Relaxed structures from a DFT study of I on Si's site in RuSi (P213)

They can include metastable forms and reference structures, such as a clean host or a free molecule. Learned potentials proposed many of the starting structures, and made any amorphous part.

A periodic cell (IRu36Si35, charge +1), relaxed in HSE06 with forces of up to 0.19 eV/Å left:
72
Lattice="0 -4.7051 -9.4102 -9.4102 0 4.7051 -4.7051 9.4102 0" pbc="T T T"
Ru -5.318 2.89 -7.634
Si -2.8 -2.754 -7.467
Si -5.113 0.414 -6.663
Si -5.109 -4.332 -6.645
Si -5.205 5.028 -6.626
Ru -7.61 -0.584 -6.48
Ru -2.927 -0.554 -6.474
Ru -7.64 4.125 -6.468
Ru -6.467 -2.961 -5.298
Ru -1.811 -2.924 -5.276
Ru -11.163 1.756 -5.269
Ru -6.476 1.802 -5.276
Si -9.101 -1.923 -5.199
Si -4.269 -1.963 -5.131
Si -8.973 2.731 -5.093
Si -4.299 2.77 -5.115
Si -11.324 4.186 -4.363
Si -11.362 -0.417 -4.309
Si -1.953 -0.397 -4.284
Si -6.575 -0.332 -4.343
Si -6.656 4.292 -4.28
Ru -8.882 -4.206 -4.224
Ru -4.135 5.303 -4.156
Ru -8.811 0.531 -4.119
Ru -4.124 0.593 -4.13
Ru -8.848 5.253 -4.098
Ru -10.028 -1.798 -2.92
Ru -5.238 -1.749 -2.947
Ru -9.967 2.893 -2.909
Ru -5.28 2.911 -2.923
Ru -5.308 7.63 -2.896
I -7.485 -2.786 -2.783
Si -12.175 1.928 -2.757
Si -7.461 1.925 -2.755
Si -2.776 1.97 -2.774
Si -7.483 6.641 -2.759
Si -5.116 5.111 -1.955
Si -9.846 0.406 -1.935
Si -5.098 0.441 -1.933
Si -9.739 5.036 -1.866
Ru -2.937 -0.572 -1.783
Ru -12.321 4.119 -1.783
Ru -7.604 4.097 -1.767
Ru -2.929 4.169 -1.792
Ru -7.651 -0.533 -1.725
Ru -11.188 1.776 -0.564
Ru -6.48 1.768 -0.552
Ru -1.843 1.785 -0.598
Ru -6.497 6.467 -0.585
Ru -11.124 6.461 -0.515
Si -8.992 2.746 -0.382
Si -4.279 2.754 -0.413
Si -8.94 7.454 -0.375
Si -4.32 7.452 -0.418
Si -9.069 -1.879 -0.324
Si -11.36 4.276 0.425
Si -6.622 4.278 0.408
Si -6.646 8.996 0.393
Si -6.635 -0.409 0.458
Ru -4.135 0.548 0.584
Ru -8.833 0.564 0.613
Ru -8.807 5.247 0.581
Ru -4.119 5.281 0.566
Ru -9.989 2.93 1.79
Ru -5.259 2.909 1.776
Ru -9.958 7.587 1.787
Si -7.451 1.943 1.937
Si -7.477 6.64 1.947
Si -12.158 6.612 1.953
Si -9.829 0.393 2.795
Si -9.801 5.105 2.771
Ru -12.317 8.796 2.909

A periodic cell (IRu36Si35, charge +3), relaxed in DD-RSH-CAM with forces of up to 0.13 eV/Å left:
72
Lattice="0 -4.7051 -9.4102 -9.4102 0 4.7051 -4.7051 9.4102 0" pbc="T T T"
Ru -5.296 2.904 -7.628
Si -2.792 -2.758 -7.469
Si -5.109 0.417 -6.656
Si -5.11 -4.313 -6.65
Si -5.212 5.038 -6.617
Ru -7.605 -0.565 -6.487
Ru -2.916 -0.558 -6.488
Ru -7.634 4.148 -6.475
Ru -6.49 -2.941 -5.307
Ru -1.802 -2.911 -5.266
Ru -11.174 1.768 -5.266
Ru -6.484 1.814 -5.279
Si -9.078 -1.914 -5.206
Si -4.286 -1.94 -5.138
Si -8.981 2.748 -5.104
Si -4.3 2.771 -5.109
Si -11.322 4.197 -4.371
Si -11.36 -0.413 -4.307
Si -1.948 -0.401 -4.292
Si -6.575 -0.321 -4.343
Si -6.658 4.305 -4.278
Ru -8.91 -4.213 -4.214
Ru -4.128 5.297 -4.161
Ru -8.817 0.548 -4.12
Ru -4.128 0.585 -4.142
Ru -8.859 5.284 -4.114
Ru -10.014 -1.803 -2.927
Ru -5.236 -1.745 -2.927
Ru -9.971 2.901 -2.91
Ru -5.269 2.925 -2.921
Ru -5.29 7.624 -2.899
I -7.495 -2.781 -2.792
Si -12.173 1.923 -2.764
Si -7.461 1.95 -2.764
Si -2.766 1.962 -2.779
Si -7.471 6.648 -2.76
Si -9.84 0.414 -1.937
Si -5.087 0.462 -1.931
Si -9.735 5.056 -1.875
Si -5.11 5.119 -1.949
Ru -2.927 -0.555 -1.792
Ru -12.334 4.109 -1.792
Ru -7.595 4.126 -1.779
Ru -2.915 4.151 -1.795
Ru -7.617 -0.528 -1.734
Ru -11.189 1.787 -0.564
Ru -6.494 1.781 -0.558
Ru -1.808 1.788 -0.587
Ru -6.494 6.482 -0.57
Ru -11.144 6.482 -0.531
Si -8.991 2.764 -0.401
Si -4.295 2.773 -0.409
Si -8.948 7.477 -0.38
Si -4.308 7.453 -0.419
Si -9.055 -1.874 -0.327
Si -11.352 4.276 0.42
Si -6.63 4.294 0.412
Si -6.656 8.994 0.396
Si -6.629 -0.385 0.463
Ru -8.843 0.574 0.58
Ru -4.139 0.565 0.569
Ru -8.822 5.267 0.574
Ru -4.13 5.275 0.563
Ru -9.973 2.916 1.787
Ru -5.27 2.917 1.785
Ru -9.965 7.598 1.788
Si -7.468 1.954 1.927
Si -7.475 6.653 1.941
Si -12.169 6.628 1.953
Si -9.835 0.398 2.763
Si -9.807 5.112 2.765
Ru -12.317 8.817 2.902

A periodic cell (IRu36Si35, charge +2, net moment 1 μB), relaxed in DD-RSH-CAM with forces of up to 0.14 eV/Å left:
72
Lattice="0 -4.7051 -9.4102 -9.4102 0 4.7051 -4.7051 9.4102 0" pbc="T T T"
Ru -5.296 2.905 -7.63
Si -2.79 -2.759 -7.468
Si -5.11 0.415 -6.654
Si -5.109 -4.318 -6.65
Si -5.209 5.04 -6.614
Ru -7.598 -0.566 -6.484
Ru -2.917 -0.558 -6.488
Ru -7.633 4.144 -6.485
Ru -6.487 -2.946 -5.313
Ru -1.799 -2.906 -5.266
Ru -11.179 1.768 -5.272
Ru -6.48 1.819 -5.284
Si -9.081 -1.908 -5.205
Si -4.277 -1.956 -5.139
Si -8.981 2.751 -5.108
Si -4.3 2.779 -5.11
Si -11.319 4.198 -4.369
Si -11.359 -0.409 -4.309
Si -1.947 -0.397 -4.291
Si -6.57 -0.313 -4.335
Si -6.656 4.302 -4.283
Ru -8.899 -4.198 -4.205
Ru -4.154 5.299 -4.152
Ru -8.816 0.556 -4.146
Ru -4.122 0.6 -4.147
Ru -8.848 5.254 -4.11
Ru -5.202 -1.731 -2.958
Ru -10.018 -1.8 -2.93
Ru -9.969 2.899 -2.911
Ru -5.275 2.917 -2.923
Ru -5.295 7.627 -2.894
I -7.472 -2.756 -2.772
Si -12.171 1.927 -2.765
Si -7.465 1.94 -2.763
Si -2.768 1.963 -2.777
Si -7.478 6.647 -2.764
Si -9.847 0.422 -1.951
Si -5.097 0.455 -1.939
Si -9.729 5.06 -1.872
Si -5.118 5.113 -1.949
Ru -2.927 -0.556 -1.791
Ru -12.333 4.106 -1.795
Ru -7.593 4.117 -1.775
Ru -2.923 4.152 -1.792
Ru -7.662 -0.495 -1.73
Ru -11.186 1.786 -0.567
Ru -6.493 1.779 -0.553
Ru -1.812 1.789 -0.586
Ru -6.493 6.479 -0.575
Ru -11.138 6.446 -0.508
Si -8.992 2.765 -0.393
Si -4.294 2.765 -0.411
Si -8.956 7.465 -0.391
Si -4.313 7.46 -0.419
Si -9.049 -1.867 -0.317
Si -11.364 4.273 0.424
Si -6.624 4.287 0.411
Si -6.654 8.995 0.393
Si -6.645 -0.397 0.453
Ru -8.851 0.583 0.604
Ru -4.139 0.563 0.569
Ru -8.806 5.26 0.577
Ru -4.13 5.279 0.567
Ru -9.978 2.926 1.791
Ru -5.261 2.915 1.786
Ru -9.968 7.601 1.782
Si -7.462 1.953 1.929
Si -12.168 6.62 1.947
Si -7.475 6.652 1.94
Si -9.834 0.399 2.776
Si -9.801 5.117 2.764
Ru -12.321 8.811 2.905

A periodic cell (IRu36Si35, charge +1, net moment 2 μB), relaxed in DD-RSH-CAM:
72
Lattice="0 -4.7051 -9.4102 -9.4102 0 4.7051 -4.7051 9.4102 0" pbc="T T T"
Ru -5.301 2.873 -7.625
Si -2.789 -2.755 -7.473
Si -5.115 -4.324 -6.651
Si -5.107 0.411 -6.665
Si -5.206 5.025 -6.617
Ru -7.596 -0.577 -6.49
Ru -2.915 -0.555 -6.489
Ru -7.627 4.137 -6.48
Ru -6.452 -2.923 -5.296
Ru -1.802 -2.914 -5.279
Ru -11.167 1.759 -5.274
Ru -6.479 1.804 -5.277
Si -9.072 -1.924 -5.196
Si -4.264 -1.957 -5.135
Si -8.974 2.743 -5.107
Si -4.297 2.773 -5.118
Si -11.329 4.201 -4.39
Si -11.354 -0.412 -4.312
Si -1.943 -0.398 -4.293
Si -6.561 -0.336 -4.342
Si -6.65 4.297 -4.282
Ru -8.943 -4.216 -4.177
Ru -4.148 5.295 -4.158
Ru -8.805 0.547 -4.135
Ru -4.115 0.596 -4.145
Ru -8.843 5.252 -4.105
Ru -10.018 -1.785 -2.929
Ru -5.193 -1.734 -2.943
Ru -9.966 2.896 -2.917
Ru -5.264 2.912 -2.925
Ru -5.308 7.622 -2.905
I -7.461 -2.772 -2.795
Si -12.166 1.921 -2.769
Si -7.454 1.931 -2.763
Si -2.76 1.96 -2.78
Si -7.475 6.645 -2.768
Si -5.108 5.113 -1.953
Si -9.836 0.419 -1.945
Si -5.084 0.449 -1.937
Si -9.728 5.047 -1.873
Ru -2.918 -0.56 -1.787
Ru -12.326 4.101 -1.799
Ru -7.584 4.105 -1.779
Ru -2.913 4.152 -1.798
Ru -7.643 -0.513 -1.729
Ru -11.179 1.786 -0.566
Ru -6.482 1.767 -0.555
Ru -1.81 1.785 -0.592
Ru -6.49 6.472 -0.579
Ru -11.124 6.449 -0.509
Si -8.981 2.756 -0.393
Si -4.28 2.755 -0.42
Si -8.942 7.453 -0.394
Si -4.314 7.471 -0.426
Si -9.047 -1.876 -0.326
Si -11.356 4.271 0.42
Si -6.616 4.281 0.41
Si -6.644 8.987 0.398
Si -6.633 -0.414 0.461
Ru -8.842 0.576 0.601
Ru -4.128 0.552 0.571
Ru -8.801 5.238 0.572
Ru -4.124 5.279 0.555
Ru -9.972 2.92 1.791
Ru -5.245 2.91 1.766
Ru -9.927 7.583 1.778
Si -7.439 1.935 1.938
Si -12.148 6.612 1.937
Si -7.477 6.64 1.942
Si -9.813 0.382 2.787
Si -9.792 5.111 2.762
Ru -12.305 8.786 2.872

A periodic cell (IRu36Si35, charge +1), relaxed in DD-RSH-CAM with forces of up to 0.11 eV/Å left:
72
Lattice="0 -4.7051 -9.4102 -9.4102 0 4.7051 -4.7051 9.4102 0" pbc="T T T"
Ru -5.313 2.884 -7.629
Si -2.806 -2.755 -7.466
Si -5.114 0.413 -6.664
Si -5.111 -4.331 -6.644
Si -5.207 5.031 -6.624
Ru -7.605 -0.579 -6.485
Ru -2.921 -0.546 -6.476
Ru -7.635 4.13 -6.473
Ru -6.468 -2.954 -5.296
Ru -1.818 -2.92 -5.27
Ru -11.166 1.758 -5.261
Ru -6.482 1.807 -5.272
Si -9.098 -1.923 -5.198
Si -4.268 -1.961 -5.133
Si -8.973 2.734 -5.093
Si -4.299 2.773 -5.117
Si -11.326 4.186 -4.361
Si -11.361 -0.42 -4.307
Si -1.951 -0.399 -4.283
Si -6.572 -0.334 -4.343
Si -6.655 4.293 -4.279
Ru -8.904 -4.222 -4.235
Ru -4.137 5.3 -4.163
Ru -8.813 0.525 -4.122
Ru -4.127 0.591 -4.137
Ru -8.856 5.25 -4.101
Ru -10.032 -1.805 -2.914
Ru -5.226 -1.749 -2.941
Ru -9.965 2.885 -2.903
Ru -5.275 2.907 -2.919
Ru -5.305 7.624 -2.892
I -7.486 -2.787 -2.785
Si -12.176 1.923 -2.758
Si -7.462 1.925 -2.756
Si -2.779 1.969 -2.775
Si -7.486 6.641 -2.76
Si -5.116 5.113 -1.956
Si -9.847 0.406 -1.932
Si -5.099 0.445 -1.933
Si -9.741 5.037 -1.864
Ru -2.932 -0.563 -1.787
Ru -12.316 4.117 -1.79
Ru -7.597 4.103 -1.773
Ru -2.921 4.174 -1.796
Ru -7.639 -0.52 -1.724
Ru -11.192 1.782 -0.557
Ru -1.846 1.789 -0.593
Ru -6.504 6.469 -0.579
Ru -6.484 1.774 -0.547
Ru -11.125 6.467 -0.504
Si -8.991 2.75 -0.384
Si -4.277 2.757 -0.414
Si -8.938 7.457 -0.376
Si -4.321 7.452 -0.422
Si -9.069 -1.875 -0.327
Si -11.357 4.274 0.426
Si -6.62 4.276 0.41
Si -6.648 8.993 0.395
Si -6.632 -0.409 0.462
Ru -4.139 0.544 0.579
Ru -8.837 0.564 0.606
Ru -8.811 5.241 0.575
Ru -4.123 5.278 0.558
Ru -9.985 2.921 1.795
Ru -5.255 2.902 1.778
Ru -9.951 7.58 1.795
Si -7.452 1.941 1.937
Si -7.479 6.638 1.946
Si -12.158 6.612 1.952
Si -9.83 0.392 2.793
Si -9.801 5.105 2.773
Ru -12.309 8.799 2.902
